Simulation summary

compound	symmetry	system	theory	remark	result	observed
B20 RhSn	-	(001) surface, 5.1 Å thick	r2SCAN	doubtful: it includes the strain energy of another functional's geometry	surface energy σ 1.03 J/m²	-
quartz (SiO2)	P3_221	-	MACE-MPA-0 (machine-learned potential)	-	atomic volume 13.4 Å^3/atom	volume = 12.56 Å³/atom (diffraction)
NaCuCl2	P3m1	-	PBE	-	formation energy per atom -1.06 eV per atom	-
MgCuO2	P21/m	In substituting for Cu (site 2 of 2), 1 in 8	rev-vdW-DF2	doubtful: it includes the strain energy of another functional's geometry	substitution energy -1.70 eV	-
InAlP2	P3m1	Si dopant on a P site (Si(P)) (next to 1 Al and 3 In), 1 in every 18 substituted	PBEsol	-	unit-cell parameter a 3.993 Å; c-axis length 6.629 Å; ⟨dNN⟩ (dopant site, 4-fold coordination) 2.493 Å; change in cell volume per atom 0.367 %	-
Al2PAs	R3m	Zn substituting for Al (next to 1 As and 3 P), under +4.5% of biaxial strain in the (0001) plane ({111} on the underlying cubic axes), 1 in 14	PBEsol	-	unit-cell parameter a 4.119 Å; c-axis length 18.74 Å; ⟨dNN⟩ (dopant site, 4-fold coordination) 2.468 Å; change in cell volume per atom -0.724 %	-
TiSnSe4	P-3m1	Br dopant on a Se site (Br(Se)) (next to 3 Ti), 1 in every 16 substituted	r2SCAN+rVV10	doubtful: it includes the strain energy of another functional's geometry	substitution energy -0.65 eV	-
InBP2	R3m	(11-20) surface, 7.4 Å film	PBE	-	mean nearest-neighbor separation 2.095 Å; film thickness measured between the outermost atomic centers 6.594 Å; shortest interatomic distance 1.922 Å	-
K2MgZnF6	Fm-3m	-	PBEsol	-	formation energy per atom -2.92 eV per atom	-
CsCl-type LuIr	-	Sc dopant on a Lu site (Sc(Lu)), with 25% scandium	BLYP	doubtful	density of electronic states g(E) within roughly 0.4 eV on either side of the Fermi level 0.434 states/eV per atom	-
SnGe6Pb	P3m1	In substituting for Ge (site 4 of 6), 1 in 24	LDA	-	density of electronic states g(E) within roughly 0.4 eV on either side of the Fermi level 0.135 states/eV per atom	-
W2Mo2S5Se3	P3m1	neutral W vacancy (next to 6 S), 36-atom cell	r2SCAN+D3(BJ)	-	average outward relaxation of the first-neighbor shell around the defect 0.031 Å; maximum atomic displacement in the host lattice 0.315 Å	-